First-principles data

compound; space group; system; theory; remark; result; experiment
InTi₅; P6̄2m, hexagonal; -; SevenNet-l3i5 (machine-learned potential); -; "elastic constant C44 18.21 GPa; Poisson's ratio (Hill average) 0.467; longitudinal speed of sound in a polycrystal 4.652 km/s; transverse speed of sound in a polycrystal 1.164 km/s; elastic Debye temperature 150.5 K"; -
Cu2ZnSnSe3S; Cm; -; mBEEF; doubtful: it includes the strain energy of another functional's geometry; formation energy -0.4 eV per atom; -
In4Sb3Bi; P-43m; +4.5% biaxial strain in the (001) plane; DFT (PBEsol); -; "energy relative to the unstrained cell 21.20 meV/atom; mean in-plane stress, positive in tension 2.079 GPa"; -
HfZr2S6; P-31m; -; SCAN+rVV10; -; formation energy -1.8 eV per atom; -
KCsSe; P4/nmm, tetragonal; -; sX-LDA; -; volume 37 Å³ per atom; -
CuHg2AlTeS3; P1; -; HSE06 hybrid DFT; -; "computed smallest direct gap 1.200 eV; hole mass (harmonic mean over directions) 0.330 m_e"; -
B2 CuY; -; -; r2SCAN meta-GGA; -; "lattice constant a 3.464 Å; density 6.091 g/cm³; mean distance to the nearest neighbour 3.000 Å; mean distance from Y to its 8 nearest neighbours 3.000 Å"; a = 3.476 Å
ZrSc₂Al; P4/mmm, tetragonal; on the lattice of MgSc2Zr; DFT-LDA; -; "density of states within about 0.2 eV of the Fermi level 1.103 states/eV per atom; mean Fermi velocity 2.270 10⁵ m/s"; -
InLi₄La; Cmmm, orthorhombic; -; PET-OMAD-S (machine-learned potential); without LO-TO splitting; highest zone-center phonon frequency 405 cm⁻¹; -
GaKMg₂S₄; I4̄2m, tetragonal; -; PET-MAD-S 1.6 (machine-learned potential); without LO-TO splitting; highest zone-center phonon frequency 354 cm⁻¹; -
Ag2HgSiOTe3; Cm; -; DFT (PBEsol); doubtful: the gap is so narrow that the bands may be inverted; hole mass (harmonic mean over directions) 0.311 m_e; -
Nb; Fddd, orthorhombic; at 6 GPa; DFT (PBEsol); -; volume 17 Å³ per atom; Nb (Im-3m) at ambient pressure: volume 17.98 Å³/atom (diffraction)